Simulation summary

When a Sn substitutional on Si (SnSi) in copper(II) metasilicate [Pmma] (25% Sn) is calculated with SCAN0 (remark: not the ground state), the calculated maximum gap around the Fermi energy is 4.785 eV, the calculated gap between the highest occupied and lowest unoccupied levels is 4.785 eV, the total spin magnetic moment of the cell is 4 Bohr magnetons and the largest local magnetic moment (spin contribution) is 0.794 Bohr magnetons. In the lab, undoped CuSiO3 (dehydrated dioptase, R-3) shows a band gap of 3.52 eV (powder, 300 K, UV-VIS reflectance). We ran PBEsol on a Ge substitutional on Si (GeSi) (site 1 of 3) in SnSi7C8 [Fmm2] (1 in 14) and found that its calculated maximum gap around the Fermi energy is 1.178 eV and its calculated gap between the highest occupied and lowest unoccupied levels is 1.178 eV. When a Cl substitutional on Se (ClSe) (site 2 of 3) in ZrPt2S3Se3 [P3m1] (1 in 12) is calculated with HSE06+D3(BJ), the calculated maximum gap around the Fermi energy is 0.713 eV and the calculated gap between the highest occupied and lowest unoccupied levels is 0.000 eV. We ran LDA on an O substitutional on N (ON) (site 1 of 2) in Al4N3P [Cmc21] (1 in 18) (remark: doubtful) and found that its calculated maximum gap around the Fermi energy is 0.944 eV. When In substituting for Mg (site 4 of 4) in Mg2SeTe [Cm] (1 in 16) is calculated with r2SCAN, the calculated maximum gap around the Fermi energy is 1.452 eV and the calculated gap between the highest occupied and lowest unoccupied levels is 0.248 eV. We ran DD-PBE0 on a W substitutional on Ge (WGe) in Ga2GeO5 [Pnnm] (1 in 4) and found that its calculated maximum gap around the Fermi energy is 3.303 eV, its calculated gap between the highest occupied and lowest unoccupied levels is 2.047 eV and its total spin magnetic moment of the cell is 2 Bohr magnetons. We ran OFR2 on SrYAgSTe2 [Cmcm] and found that its calculated maximum gap around the Fermi energy is 1.119 eV and its calculated gap between the highest occupied and lowest unoccupied levels is 1.119 eV. When a Cl substitutional on I (ClI) in aurous iodide [Cmme] (1 in 16) is calculated with rVV10, the calculated maximum gap around the Fermi energy is 0.958 eV and the calculated gap between the highest occupied and lowest unoccupied levels is 0.958 eV. When an As substitutional on Ti (AsTi) in lithium niobate-type magnesium titanium trioxide (1 in 8) is calculated with HSE06, the calculated maximum gap around the Fermi energy is 2.294 eV, the calculated gap between the highest occupied and lowest unoccupied levels is 1.012 eV, the total spin magnetic moment of the cell is 1 Bohr magnetons and the largest local magnetic moment (spin contribution) is 0.296 Bohr magnetons. In experiments on undoped MgTiO3 (R-3), the band gap is 3.7 eV (298 K). We ran r2SCAN on a Hg substitutional on In (HgIn) in monoclinic indium orthoniobate (1 in 4) and found that its calculated maximum gap around the Fermi energy is 2.890 eV and its calculated gap between the highest occupied and lowest unoccupied levels is 0.000 eV. When a Ge substitutional on Cu (GeCu) in chalcopyrite CuBSe2 (1 in 10) is calculated with HSE06, the calculated maximum gap around the Fermi energy is 0.867 eV, the calculated gap between the highest occupied and lowest unoccupied levels is 0.381 eV, the total spin magnetic moment of the cell is 1 Bohr magnetons and the largest local magnetic moment (spin contribution) is 0.250 Bohr magnetons. When a neutral native Cu interstitial (Cu_i) in Cu2ZnI4 [P-42m] (28-atom cell) is calculated with HSE06, the calculated maximum gap around the Fermi energy is 1.498 eV, the calculated gap between the highest occupied and lowest unoccupied levels is 0.494 eV, the total spin magnetic moment of the cell is 1 Bohr magnetons and the largest local magnetic moment (spin contribution) is 0.164 Bohr magnetons. Experiment gives Cu2ZnI4 (I-42m) a band gap of 3.1 eV (film, optical absorption).